Computed values

crystal  symmetry  case  experiment  method  remark  result
C15 ZrZn₂  Fd3̄m  -  -  DFT (r2SCAN)  without LO-TO splitting  top optical phonon 268 cm⁻¹
InGaZnO₄ (indium gallium zinc oxide)  R3m  +1% [112̄0] uniaxial strain  InGaZnO4 (R-3m): density 6.1 g/cm³ (single crystal, epitaxial film, X-ray reflectivity)  DFT (PBEsol)  -  lattice constant a 3.316 Å; lattice constant c 25.73 Å; density 6.340 g/cm³; mean distance to the nearest neighbour 1.984 Å; shortest distance from Ga to its first shell of neighbours 1.918 Å; longest distance from Ga to its first shell of neighbours 1.972 Å
BeBrCl  Pbam  -3% uniaxial strain along [001]  -  MACE-MPA-0+D3(BJ) (machine-learned potential)  -  energy relative to the unstrained cell 3.446 meV/atom; uniaxial stress, positive in tension -1.419 GPa
TiNb₅CN₅  P4mm  -  -  DFT (PBEsol)  -  calculated band gap 0.00 eV
NaO  P-62m  -2.4% biaxial strain in the (11-20) plane  unstrained NaO (P-62m): highest zone-centre phonon 793 cm⁻¹ (powder, Raman spectroscopy)  DFT (PBE)  without LO-TO splitting  top optical phonon 847 cm⁻¹
Zn₅Mg₃O₈  C2/m  1 GPa  -  rev-vdW-DF2  -  density 5.629 g/cm³; mean distance to the nearest neighbour 2.126 Å; mean distance from the Mg site to its 4 nearest neighbours 2.129 Å
In₅P₃As₂  R3m  -  -  GFN1-xTB (tight binding)  -  shear modulus (Hill average) 19.95 GPa; Young's modulus (Hill average) 53.99 GPa; elastic constant C11 92.40 GPa; elastic constant C12 48.77 GPa; elastic constant C13 42.94 GPa; elastic constant C33 97.30 GPa
SnGe₇Si₂  R3m  -  -  PET-MAD-S 1.6 (machine-learned potential)  -  bulk modulus 63 GPa
W₂S₃Se  P3m1  biaxially strained by +1.2% in the (0001) plane  -  GFN1-xTB (tight binding)  -  volume 17.8 Å³ per atom
Ge₂Si₂C  R3m  -3% biaxial (0001) strain at constant perpendicular cell length  -  DFT (PBEsol)  -  mean distance to the nearest neighbour 2.086 Å; shortest distance from Si to its first shell of neighbours 1.882 Å; longest distance from Si to its first shell of neighbours 2.310 Å
Pb6SnSe7  I4/mmm  -2% uniaxial strain along [001]  -  DFT (PBE)  -  mean transverse strain 0.190 %
MoVTe₄  P6̄m2  biaxially strained by +0.75% in the (0001) plane  -  DFT (PBEsol)  -  net moment 0.14 μB per atom
GeSi₂O₆  C2  +1.5% [001] uniaxial strain  -  HSE06@PBE  -  calculated band gap 6.47 eV
karrooite (MgTi2O5)  Cmcm  +2% biaxial strain in the (001) plane  unstrained MgTi2O5 (Cmcm): band gap 3.6 eV (298 K)  RPBE  -  calculated band gap 2.68 eV
NiSi₃P₄  I4̄2m  2 GPa  -  DFT (PBE)  -  change in volume -1.830 %
TaVSe5  I4mm  at 4 GPa  -  DFT (PBEsol)  -  volume 32.7 Å³ per atom